Computed values

[OFR2] YNi2Sb2 (P4/nmm), (100) surface, 8.7 Å film: electronic density of states near the Fermi level (within about 0.2 eV) = 0.586 states/eV per atom
[HSE03] YbCdSn (10-10) (P-62m, no. 189), 19.4 Å thick (remark: doubtful): electronic density of states near the Fermi level (within about 0.2 eV) = 0.266 states/eV per atom
[MVS] Au6GeBi2 (P-3m1): electronic density of states near the Fermi level (within about 0.2 eV) = 0.270 states/eV per atom
[HSE] Ca2Ag (P-62m), (10-10) surface, 7.1 Å film (remark: doubtful): electronic density of states near the Fermi level (within about 0.2 eV) = 0.750 states/eV per atom
[MS-PBEl] Y2AgSe (Cmcm), (001) surface, 6.2 Å film: electronic density of states near the Fermi level (within about 0.2 eV) = 0.771 states/eV per atom
[BLYP] YPd2Sb, film with its surfaces parallel to the (11-20) planes, about 11 Å thick, orientation given in the ordered crystal's axes, with silver in place of the outermost palladium: electronic density of states near the Fermi level (within about 0.2 eV) = 0.478 states/eV per atom
[r²SCAN] YMn2Ge2 (I4/mmm): electronic density of states near the Fermi level (within about 0.2 eV) = 0.519 states/eV per atom, spin polarisation of the electronic states near the Fermi level = -43.21 %, maximum spin magnetic moment on a single atom = 3.774 μ_B [measured: ordered moment 2.23 μB (for Mn, 2 K, neutron powder diffraction)]
[AM05] MnCo (P-3m1, no. 164): electronic density of states near the Fermi level (within about 0.2 eV) = 1.523 states/eV per atom, average Fermi velocity = 2.417 10⁵ m/s
[HSE] YB2C (Pbam), (010) surface, 10.2 Å film: electronic density of states near the Fermi level (within about 0.2 eV) = 0.181 states/eV per atom
[DFT-LDA] Rh2Pt (100) (Pnma, no. 62), 10.8 Å thick: electronic density of states near the Fermi level (within about 0.2 eV) = 1.796 states/eV per atom
[HISS] Pt3Te8 (R-3), (0001) surface, 10.8 Å film: electronic density of states near the Fermi level (within about 0.2 eV) = 0.306 states/eV per atom
[GGA-PBEsol] Zr2RuGa3 (10-10) (P6_3/mmc, no. 194), 4.5 Å thick: electronic density of states near the Fermi level (within about 0.2 eV) = 1.009 states/eV per atom
[PBEsol+SOC] NdTe, (001) film, about 10 Å thick, with Mn for the outermost Nd (remark: doubtful): electronic density of states near the Fermi level (within about 0.2 eV) = 1.881 states/eV per atom
[r²SCAN] MnPd4Cu4, film with its surfaces parallel to the (110) planes, about 11 Å thick, orientation given in the ordered crystal's axes, with gold in place of the outermost copper: electronic density of states near the Fermi level (within about 0.2 eV) = 0.376 states/eV per atom, spin polarisation of the electronic states near the Fermi level = -4.78 %, maximum spin magnetic moment on a single atom = 4.134 μ_B
[r²SCAN+rVV10] RuIr2NiAl4 (110) (P4mm, no. 99), 6.3 Å thick: electronic density of states near the Fermi level (within about 0.2 eV) = 0.489 states/eV per atom
[HSE] TaCo4Ga3 (100) (I4/mmm, no. 139), 10.2 Å thick: electronic density of states near the Fermi level (within about 0.2 eV) = 0.276 states/eV per atom, spin polarisation of the electronic states near the Fermi level = -3.82 %, maximum spin magnetic moment on a single atom = 1.700 μ_B
[r²SCAN] La2BiTe (001) (I4_1/amd, no. 141), 9.7 Å thick (remark: doubtful): electronic density of states near the Fermi level (within about 0.2 eV) = 0.420 states/eV per atom
[HISS] YNi4ZnSn2 (11-20) (R-3m, no. 166), 4.2 Å thick: electronic density of states near the Fermi level (within about 0.2 eV) = 0.558 states/eV per atom
[WC] FeSi (Pm-3m), (110) surface, 13.5 Å film: electronic density of states near the Fermi level (within about 0.2 eV) = 0.370 states/eV per atom
[GGA-PBEsol] Zr5RuCo4 (101) (P4/mmm, no. 123), 9.3 Å thick: electronic density of states near the Fermi level (within about 0.2 eV) = 0.978 states/eV per atom, spin polarisation of the electronic states near the Fermi level = -3.16 %, maximum spin magnetic moment on a single atom = 0.851 μ_B
[HSE] Rh2Pd (100) (I4/mmm, no. 139), 6.7 Å thick: electronic density of states near the Fermi level (within about 0.2 eV) = 1.137 states/eV per atom
[GGA-PBEsol] TiMoSi4 (100) (C2/m, no. 12), 13.5 Å thick: electronic density of states near the Fermi level (within about 0.2 eV) = 0.536 states/eV per atom
[GGA-PBEsol] WO2 (tungsten(IV) oxide) (Fm-3m, no. 225), (110) surface plane, 8.6 Å thick: electronic density of states near the Fermi level (within about 0.2 eV) = 0.914 states/eV per atom
[r²SCAN+SOC] MnP-type iridium monosilicide (010), 9.7 Å thick: electronic density of states near the Fermi level (within about 0.2 eV) = 0.453 states/eV per atom